DFT results

[PBE+D3(BJ)] NbMoS4 (P-6m2): energy of formation = -1.07 eV per atom
[PET-MAD-S 1.6 (machine-learned potential)] LiAgTaNbO6 (R3), -1% uniaxial strain along [1-100]: volume = 11.5 Å³ per atom
[SevenNet-0+D3(BJ) (machine-learned potential)] BiO6Pb2Sc (#38): volume = 14.9 Å³ per atom
[PBE0@PBE] AuRbSe (#63): theoretical smallest direct gap = 3.513 eV
[PBE] SSe7Zr4, sheet, +1.5% biaxial strain in its plane: ionization potential = 5.80 eV
[r2SCAN] GaAl2Sb3 (P3m1): volume = 29.3 Å³ per atom
[PBE] As2CaMn2 (#164), -2% biaxial strain in the (0001) plane: net moment = 0.00 μB per atom
[PBE] AsAu8Sb3 (#99): density of states within about 0.4 eV of the Fermi level = 0.420 states/eV per atom
[PBEsol] Cr2MoN4W (#25), +0.75% biaxial strain in the (001) plane: longest distance from N to its first shell of neighbours = 2.156 Å, strain normal to the (001) plane = -0.367 %
[PBEsol] CdTe (P63/mmc): volume = 27.3 Å³ per atom [measured: CdTe (F-43m): volume = 34.01 Å³/atom (diffraction)]
[rSCAN] lonsdaleite (carbon): theoretical smallest direct gap = 5.222 eV [measured: C (diamond, Fd-3m): smallest direct gap = 7.4 eV (300 K)]
[PBE] NiAs-type cobalt arsenide: density of states within about 0.2 eV of the Fermi level = 0.670 states/eV per atom, Drude plasma energy (mean over directions) = 5.550 eV, Drude plasma energy (in the basal plane) = 5.796 eV, Drude plasma energy (along c) = 5.023 eV, resistivity times mean free path, ρλ (mean over directions) = 8.291 10⁻¹⁶ Ω m², resistivity times mean free path, ρλ (in the basal plane) = 7.623 10⁻¹⁶ Ω m²
[r2SCAN] CGeTi2 MAX phase (#194), +3% uniaxial strain along [0001], other dimensions held: theoretical band gap = 0.00 eV [measured: unstrained CGeTi2 (P63/mmc): band gap = 0 eV (a metal, no gap)]
[PBEsol] AlAsInP (#160): energy of formation = -0.33 eV per atom
[PET-OMat-S (machine-learned potential)] MgSeTeZn (#25), +1.5% biaxial strain in the (001) plane (remark: without LO-TO splitting): top optical phonon = 264 cm⁻¹
[PBEsol] In2N4ScY (#8), +1.5% shear strain between [001] and [010]: energy relative to the unstrained cell = 0.935 meV/atom, shear stress = 1.591 GPa